Computed values

boron subphosphide in R-3m, #166 / SCAN / lattice parameter a 5.962 Å / lattice constant c 11.801 Å [experimental value: a = 5.992, c = 11.861 Å (rhombohedral, ceramic, hexagonal setting, powder X-ray diffraction)]
rock-salt lanthanum nitride in Fm-3m, #225 / rVV10 / lattice parameter a 5.344 Å [experimental value: a = 5.3 Å (NaCl type)]
HfB2O5 in P21/c / LDA / lattice parameter a 4.338 Å / b 6.840 Å / lattice constant c 8.888 Å / lattice angle β 90.76 ° [experimental value: a = 4.385, b = 6.906, c = 8.976 Å (X-ray diffraction, on the paper's own axes)]
CrB-type niobium monoboride / r2SCAN+D3 / lattice parameter a 3.284 Å / b 8.707 Å / lattice constant c 3.154 Å [experimental value: a = 3.297, b = 8.722, c = 3.165 Å (on the paper's own axes)]
ClF6Na3Sn2 in R-3c, #167 / r2SCAN+D3 / lattice parameter a 5.681 Å / lattice constant c 42.352 Å [experimental value: a = 5.741, c = 43.503 Å (296 K, X-ray diffraction)]
1T-zirconium(IV) sulfide in P-3m1, #164 / PBE+D3 / lattice parameter a 3.635 Å / lattice constant c 5.720 Å [experimental value: a = 3.69, c = 5.87 Å (CdI2 type)]
MnNi in P4/mmm, #123 / vdW-DF3-opt2 / lattice parameter a 2.520 Å / lattice constant c 3.566 Å [experimental value: a = 2.61, c = 3.49 Å (diffraction)]
Pb4V2O4(Se2O5)(SeO3)4 in Fdd2 / r2SCAN+rVV10 / lattice parameter a 12.246 Å / b 24.546 Å / lattice constant c 12.897 Å [experimental value: a = 12.215, b = 25.029 Å (single crystal, 296 K, single-crystal X-ray diffraction, on the paper's own axes)]
marcasite-type RuSb2 in Pnnm / r2SCAN / lattice parameter a 5.979 Å / b 6.714 Å / lattice constant c 3.214 Å [experimental value: a = 5.951, b = 6.674, c = 3.179 Å (X-ray diffraction, on the paper's own axes)]
bismuth thiophosphate in Ibca, #73 / PBE0 / lattice parameter a 11.224 Å / b 10.711 Å / lattice constant c 20.059 Å [experimental value: a = 10.601, b = 11.112, c = 19.661 Å (diffraction, on the paper's own axes)]
BaMn2As2 in I4/mmm / SCAN / lattice parameter a 4.137 Å / lattice constant c 13.424 Å [experimental value: a = 4.154, c = 13.415 Å (tetragonal ThCr2Si2-type, 10 K, neutron powder diffraction)]
hcp cadmium metal / rev-vdW-DF2 / lattice parameter a 2.994 Å / lattice constant c 5.627 Å [experimental value: a = 2.979, c = 5.616 Å (hcp, polycrystal, 298 K, powder x-ray diffraction)]